- Tb3B2N4 (Immm): r2SCAN enthalpy of formation -1.64 eV atom⁻¹
- Sr4Nb3O10 (I4/mmm), neutral O-site vacancy, in the oxygen-rich limit: r2SCAN formation enthalpy 6.13 eV
- CaIn5O8 (F-43m): r2SCAN theoretical density 6.18 g/cm³, signed distance to the hull of all other phases (positive above) 56 meV/atom, cohesive energy Ec 4.59 eV atom⁻¹, electronic density of states at the Fermi level N(EF) 0.09 per eV per atom
- RbGe3As3 (Pnma): HSE06 calculated band gap Eg 1.48 eV
- Y4TlS2 (Cmcm): r²SCAN+rVV10 magnetic moment 0.00 μ_B/atom
- wurtz-stannite Cu2MgSiSe4: derived from a search for surface states (r²SCAN) semilocal Eg(surface)/Eg(bulk) 100 %
- η-Ti3N2 (R-3m): r2SCAN elongation of the Wulff polyhedron 1.1, equilibrium morphology flatness 1, Wulff area fraction of the main facet family 91 %, average surface energy of the equilibrium crystal shape 1.823 J/m², formation energy of a 5 nm nanoparticle -1.488 eV atom⁻¹, sphericity Ψ of the equilibrium particle shape 0.83
- perovskite YGaO3 (Pnma): r²SCAN+rVV10 theoretical density 6.30 g/cm³, signed distance to the hull of all other phases (positive above) 16 meV/atom, cohesive energy Ec 6.26 eV atom⁻¹
- Au3Te6Se4 (P-1): r²SCAN+rVV10 bulk modulus 27 GPa
- AgSc6S4 (Cmcm): r2SCAN mean atomic volume 19.1 Å^3/atom
- HfRhGe2 (Pbam): r2SCAN magnetic moment 0.00 μ_B/atom
- Er2TeO6(1 0 3) surface (P42/mnm): r2SCAN E_surf 1.47 J/m²
- Na2Ni7O14 (P-1): r²SCAN+U volume expansion upon Li insertion -3.9 %, average open-circuit voltage (OCV) for Li insertion 3.94 V, E_hull of the Li-filled phase (that phase excluded from the hull) 32 meV/atom, number of Li atoms inserted per formula unit 1, average binding energy of interstitial Li 3.94 eV
- Mg3HfCu8 (P3m1): r2SCAN shear modulus 47 GPa, Young's modulus 125 GPa
- Zr2O(PO4)2 (Cmce): r²SCAN+rVV10 mean atomic volume 13.2 Å^3/atom; vs expt.: volume 13.06 Å³/atom (diffraction)
- Ba12MgAu7 (R-3), (11-20) surface: r2SCAN workfunction 2.18 eV